Calculated properties

Boltzmann equation in the hybrid HSE06 run on monoclinic ZnWO4 in No. 13 finished: proportion of κ_lat carried by interband phonon tunnelling at 300 K in HSE06 = 10 %, ratio of κ_L along the most conductive direction to that along the least conductive at 300 K (Boltzmann transport, HSE06) = 2.85, HSE06 Boltzmann-transport lattice thermal conductivity κ_l along the poorest-conducting direction at 300 K = 1.94 W m⁻¹ K⁻¹, mean relative phonon linewidth at 300 K (HSE06) = 2.9 %, average lattice thermal conductivity at 300 K from the Boltzmann transport equation (HSE06) = 3.65 W m⁻¹ K⁻¹ [measured: thermal conductivity 4.54 W/(m K) (along c, 300 K, steady-state longitudinal heat flow)]
Boltzmann equation in the hybrid HSE06 run on tetragonal NdBi2O4Cl in No. 123 finished: proportion of κ_lat carried by interband phonon tunnelling at 300 K in HSE06 = 5.14 %, ratio of κ_L along the most conductive direction to that along the least conductive at 300 K (Boltzmann transport, HSE06) = 8.50, HSE06 Boltzmann-transport lattice thermal conductivity κ_l along the poorest-conducting direction at 300 K = 0.77 W m⁻¹ K⁻¹, mean relative phonon linewidth at 300 K (HSE06) = 3.7 %, average lattice thermal conductivity at 300 K from the Boltzmann transport equation (HSE06) = 4.61 W m⁻¹ K⁻¹
Boltzmann equation in the hybrid HSE06 run on hexagonal Sc3InN2 in No. 194 finished: proportion of κ_lat carried by interband phonon tunnelling at 300 K in HSE06 = 0.72 %, mean relative phonon linewidth at 300 K (HSE06) = 0.8 %
Boltzmann equation in the hybrid HSE06 run on tetragonal Ag2HgGeTe4 in No. 82 finished: proportion of κ_lat carried by interband phonon tunnelling at 300 K in HSE06 = 10.44 %, ratio of κ_L along the most conductive direction to that along the least conductive at 300 K (Boltzmann transport, HSE06) = 1.04, HSE06 Boltzmann-transport lattice thermal conductivity κ_l along the poorest-conducting direction at 300 K = 0.77 W m⁻¹ K⁻¹, mean relative phonon linewidth at 300 K (HSE06) = 5.8 %, average lattice thermal conductivity at 300 K from the Boltzmann transport equation (HSE06) = 0.79 W m⁻¹ K⁻¹